{"formula": "tetragonal ordered ScTa0.5Nb0.5Ge", "sg": "P-4m2", "xc": "PET-MAD-S 1.6 (machine-learned potential)", "formation energy [eV/atom]": -0.70}
{"formula": "rhombohedral V2In2N", "sg": "R-3m", "xc": "r²SCAN", "volume [Å³/atom]": 15.7}
{"formula": "tetragonal ordered Ba0.5Ca0.5WO4", "sg": "I-4m2", "xc": "LDA", "theoretical band gap [eV]": 4.46}
{"formula": "In3GaN2As2", "sg": "Amm2", "xc": "HSE06", "formation energy [eV/atom]": 0.06}
{"formula": "tetragonal MgBeGe2P4", "sg": "I-4", "xc": "r²SCAN", "lattice constant a [Å]": 5.427, "lattice constant c [Å]": 10.71, "density [g/cm³]": 3.183, "mean distance to the nearest neighbour [Å]": 2.282, "shortest distance from Ge to its first shell of neighbours [Å]": 2.326, "longest distance from Ge to its first shell of neighbours [Å]": 2.355}
{"formula": "SnSi2", "sg": "I41/amd", "case": "on the lattice of GeSi2", "xc": "LDA", "theoretical band gap [eV]": 0.00}
{"formula": "hexagonal AlCu", "sg": "P6/mmm", "case": "-2.4% [1-100] uniaxial strain", "xc": "HSE06", "density of states within about 0.2 eV of the Fermi level [states/eV per atom]": 0.250, "energy relative to the unstrained cell [meV/atom]": 2.832, "uniaxial stress, positive in tension [GPa]": -3.382}
{"formula": "theta-TaN", "xc": "optB88-vdW", "volume [Å³/atom]": 11.0, "lab value": "volume = 10.78 Å³/atom (diffraction)"}
{"formula": "CaF2", "sg": "P42/mnm", "xc": "r²SCAN", "density [g/cm³]": 2.707, "mean distance to the nearest neighbour [Å]": 2.252, "lattice constant a [Å]": 5.176, "lattice constant c [Å]": 3.575, "shortest distance from Ca to another atom [Å]": 2.252, "lab value": "CaF2 (CaF2 type, Fm-3m): density = 3.18 g/cm³"}
{"formula": "trigonal CaRuNiO6", "sg": "P312", "case": "constrained to the BaRuNiO6 lattice", "xc": "r²SCAN", "lowest optical phonon at the zone centre (negative if imaginary) [cm⁻¹]": -139.8}
{"formula": "monoclinic Sn4Ge2Si3C3", "sg": "Cm", "xc": "HSE06", "formation energy [eV/atom]": 0.69}
{"formula": "cubic NbRuP", "sg": "F-43m", "xc": "PET-MAD-S 1.6 (machine-learned potential)", "formation energy [eV/atom]": -0.65}
{"formula": "orthorhombic BiAsS3", "sg": "Pmn2_1", "xc": "r2SCAN+D3(BJ)-ATM", "formation energy [eV/atom]": -0.30}
{"formula": "Cd2YSbO6", "sg": "R3", "xc": "PBEsol", "electron effective mass [m_e]": 0.28}
{"formula": "trigonal ZrSn2S5Se", "sg": "P3m1", "case": "constrained to the TiSn2S5Se lattice", "xc": "r2SCAN+D3(BJ)", "remark": "without LO-TO splitting", "highest zone-center phonon [cm-1]": 375}
{"formula": "cubic Ca2PdRh", "sg": "Fm-3m", "xc": "PBEsol", "Drude plasma energy (mean over directions) [eV]": 5.438, "resistivity times mean free path, ρλ (mean over directions) [10⁻¹⁶ Ω m²]": 13.40, "Poisson's ratio (Hill average)": 0.357, "longitudinal speed of sound in a polycrystal [km/s]": 4.099, "transverse speed of sound in a polycrystal [km/s]": 1.935, "elastic Debye temperature [K]": 239.8}
{"formula": "2H-CuAlO2", "sg": "P63/mmc", "case": "-3.6% biaxial strain in the (11-20) plane, other dimensions held", "xc": "MACE-MPA-0+D3(BJ) (machine-learned potential)", "energy relative to the unstrained cell [meV/atom]": 48.74, "mean in-plane stress, positive in tension [GPa]": -23.85}
{"formula": "orthorhombic Zr3TaN4", "sg": "Pmm2", "xc": "r2SCAN+SOC", "formation energy [eV/atom]": -1.72}
{"formula": "NbAs", "sg": "I41md", "case": "+5.4% shear strain between [100] and [001]", "xc": "PET-MAD-S 1.6 (machine-learned potential)", "lowest optical phonon at the zone centre (negative if imaginary) [cm⁻¹]": 146.4}
{"formula": "triclinic ordered AuTlI1.5Br2.5", "sg": "P1", "xc": "r2SCAN+rVV10", "electron effective mass [m_e]": 0.48}
{"formula": "V5WC3", "sg": "P3m1", "xc": "MACE-MPA-0 (machine-learned potential)", "bulk modulus [GPa]": 252}
{"formula": "orthorhombic Fr2CuAgO4", "sg": "Amm2", "case": "uniaxially strained by +3% along [100], zero transverse strain", "xc": "DD-r2SCANH", "theoretical band gap [eV]": 3.82}
{"formula": "tetragonal ordered BaSr3.5Ca0.5Mg", "sg": "I4mm", "xc": "MACE-MPA-0 (machine-learned potential)", "transverse speed of sound in a polycrystal [km/s]": 1.735, "elastic Debye temperature [K]": 156.7}
{"formula": "tetragonal AgSbSn2", "sg": "P4/mmm", "xc": "PBEsol", "remark": "doubtful: differences from other cells or methods may come from unequal k-meshes, smearings or other settings", "lowest optical phonon at the zone centre (negative if imaginary) [cm⁻¹]": 14.41}